DFT results

Mn3Ga in P-6m2 by PBEsol => net moment 0.33 μB per atom [experiment: Mn3Ga (tetragonal D0_22, I4/mmm): saturation moment per atom 0.25 μB (approximate value)]
MnGaSn in P4/nmm, (100) surface, 6.1 Å film by LDA => net moment 0.83 μB per atom
(001) Fe2Co3 surface in I4/mmm, 21.3 Å thin film by PBE => net moment 2.11 μB per atom
(001) Pt2Ni3 surface in C2/m, 8.4 Å thin film by PBE => net moment 0.61 μB per atom
PtNi2 in I4/mmm by PBE => net moment 0.55 μB per atom
GdC2 in I4/mmm, (110) surface, 5.2 Å film by r2SCAN+rVV10 (remark: not the ground state) => net moment 2.35 μB per atom
(110) NiCoAl surface in F-43m, 9.7 Å thin film by PBE => net moment 0.42 μB per atom
2H-VS2, 2D sheet, 2-layer slab by rev-vdW-DF2 => net moment 0.28 μB per atom
FeCoNi in Imm2 by RPBE => net moment 1.66 μB per atom [experiment: Fe0.333Co0.333Ni0.333 (alloy, Fm-3m): saturation moment per atom 1.702 μB (5 K, SQUID magnetometry)]
(001) wolframite-type NiWO4 surface, 7.3 Å thin film by PBE+U => net moment 0.33 μB per atom
(100) FeBiI surface in Pmn2_1, 5.6 Å thin film by PBEsol (remark: doubtful) => net moment 0.56 μB per atom
FePd in R-3m, (11-20) surface, 8.1 Å film by r2SCAN => net moment 1.73 μB per atom
CoCu in P-6m2, (11-20) surface, 3.7 Å film by PBEsol => net moment 0.90 μB per atom
(001) beta-FeB surface, 4.0 Å thin film by PBE => net moment 1.00 μB per atom
FeAl in Pm-3m, (110) surface, 8.3 Å film by r2SCAN => net moment 1.08 μB per atom
(110) FeCoPt2 surface in Pmmm, 8.7 Å thin film by BLYP => net moment 1.39 μB per atom